PBEsol predicts that Zr$_{3}$TiSe$_{8}$ in Amm2 (remark: doubtful: it includes the strain energy of another functional's geometry) has a ΔE$_{f}$ of -1.13 eV atom⁻¹. PET-OMat-S (machine-learned potential) predicts that MnZn$_{3}$SeTe$_{3}$ in Amm2 has a lowest zone-center optical phonon frequency (negative if imaginary) of 35.20 cm⁻¹. PET-MAD-S 1.6 (machine-learned potential) gives Ga$_{6}$AsSb$_{5}$ in Cm (+0.5% biaxial strain parallel to (001)) an E(ε) − E(0) of 0.476 meV atom⁻¹ and a ⟨σ$_{∥}$⟩ (tension positive) of 0.545 GPa. PBE gives NiAs-type cobalt monoarsenide a ΔE$_{f}$ of -0.26 eV atom⁻¹. Experiment gives CoAs (Pnma) a formation enthalpy of -40.6 kJ/mol (298.15 K). revTPSS predicts that Cd6HgTe7 in R3m (+3% uniaxial strain along [0001]) has a calculated direct band gap of 0.319 eV. PET-MAD-S 1.6+D3(BJ) (machine-learned potential) gives Cs$_{2}$CaH$_{2}$Cl$_{2}$ in P4/mmm an average volume per atom of 32.5 Å³/atom. GW (G₀W₀@PBE) predicts that ZnTe in P6422 has a calculated electronic band gap of 0.96 eV. Measurements on ZnTe (F-43m) find a band gap of 2.26 eV (298 K). WC predicts that NbRh in P4/mmm has an average volume per atom of 15.4 Å³/atom. As measured, NbRh (P4/mmm) has a volume of 15.38 Å³/atom (diffraction). PBEsol gives Fe$_{2}$Ga in Cmmm a ρ of 8.490 g cm⁻³, a ⟨d$_{NN}$⟩ of 2.389 Å, a unit-cell parameter a of 4.042 Å, a lattice constant b of 7.009 Å, a unit cell dimension c of 2.505 Å and a Ga-site bond length averaged over the 14 nearest neighbours of 2.629 Å. GFN1-xTB (tight binding) predicts that SiGe in C2/m has a m$_{h}$* (harmonic average over directions) of 0.161 m0. rigid-ion Morse (force field) gives t-zirconium(IV) oxide ((001)-plane biaxial strain: +2.4%, cell clamped out of plane) (remark: doubtful) a lowest zone-center optical phonon frequency (negative if imaginary) of 370.8 cm⁻¹. rVV10 predicts that β1-PdZn ([001] axis strained uniaxially by -0.8%) (remark: without LO-TO splitting) has a highest-frequency Γ mode without LO–TO splitting of 193 cm⁻¹.